DFT results

rhombohedral B2CsNbO6 [R-3m] by N12 → wavenumber of the lowest-lying optical phonon at the Brillouin zone centre (negative if imaginary) 67.61 cm^-1, ε_∞ (isotropic average) 3.485, direction-averaged n(0) 1.867, signed birefringence (n_ε − n_ω) -0.316
chalcopyrite ZnGeP2 [I-42d], -1% biaxial strain in the (110) plane by PBEsol (remark: without LO-TO splitting) → ω_max(Γ) 394 cm^-1 [lab value: unstrained ZnGeP2 (I-42d): highest zone-centre phonon = 399 cm⁻¹ (optical phonon spectroscopy)]
trigonal CGaNbZr [P-3m1] by r2SCAN → V/N 15.7 Å³/atom
monoclinic Ag5Ba2S6Y [C2/m], under biaxial strain of +0.5% in the (010) plane by PBEsol → unit-cell parameter a 13.77 angstrom, unit-cell parameter b 4.117 angstrom, cell length c 11.02 angstrom, density 5.840 g/cm^3, average nearest-neighbor distance 2.598 angstrom, shortest S–neighbor distance in the first coordination shell 2.377 angstrom [lab value: Ag5Ba2S6Y (C2/m): a = 14.02, b = 4.18, c = 11.28 Å (295 K, Weissenberg X-ray photography, on the paper's own axes)]
trigonal CdMg2P2 [P3m1] by PBEsol → wavenumber of the lowest-lying optical phonon at the Brillouin zone centre (negative if imaginary) 114.5 cm^-1
tetragonal Hf2MnRh [P4/mmm], +1.6% strain along [110], no Poisson relaxation by SevenNet-l3i5 (machine-learned potential) → strain-induced change in total energy 2.337 meV per atom, uniaxial normal stress (compression negative) 2.714 GPa
triclinic Bi2BrCl2I3 [P1] by HSE06+D3(BJ) → wavenumber of the lowest-lying optical phonon at the Brillouin zone centre (negative if imaginary) 34.50 cm^-1
triclinic BBaO3 [P1], at 3 GPa by MACE-MPA-0 (machine-learned potential) → V/N 15.6 Å³/atom
ZrAl3-type InPd3 [I4/mmm], ε_[001] = -1%, uniaxial by LDA → computed E_g 0.00 eV
trigonal As2CNV4 [P-3m1] by PBEsol (remark: without LO-TO splitting) → ω_max(Γ) 671 cm^-1
tetragonal CsF2 [I4/mmm], sheared by +1.8% between the [110] and [001] axes by HSE06 → mean density of states in a window of roughly ±0.2 eV centred on E_F 0.401 states/eV per atom, Fermi velocity averaged over the Fermi surface 5.769 10⁵ m/s, strain-induced change in total energy 0.178 meV per atom, σ_shear 0.146 GPa
orthorhombic InIr3Mg2Ru3Sn3 [Imm2] by PBEsol → incompressibility 192 GPa
tetragonal Co4FeGe3 [P4/mmm] by rev-vdW-DF2 → mean density of states in a window of roughly ±0.2 eV centred on E_F 0.946 states/eV per atom, DOS spin polarization near E_F -49.58 %, largest on-site spin moment 2.732 Bohr magnetons
cubic GaMoTi2 [Fm-3m] by LDA → mean density of states in a window of roughly ±0.2 eV centred on E_F 0.628 states/eV per atom, Fermi velocity averaged over the Fermi surface 3.629 10⁵ m/s
zinc-blende AlAs [F-43m], +4.5% shear strain between [001] and [110] by TASK → computed E_g 2.19 eV [lab value: unstrained AlAs (cubic, F-43m): band gap = 2.16 eV (indirect)]
rhombohedral AlAs2B [R3m], under biaxial strain of -1% in the (0001) plane by PET-MAD-S 1.6+D3(BJ) (machine-learned potential) → isotropic average of the lattice thermal conductivity tensor at 300 K 90.98 W m⁻¹ K⁻¹, lattice contribution to the thermal conductivity normal to the c axis at 300 K 91.05 W m⁻¹ K⁻¹, c-axis lattice thermal conductivity at 300 K 90.86 W m⁻¹ K⁻¹, mean phonon thermal conductivity κ_ph at 300 K, excluding phonon-isotope scattering 91.89 W m⁻¹ K⁻¹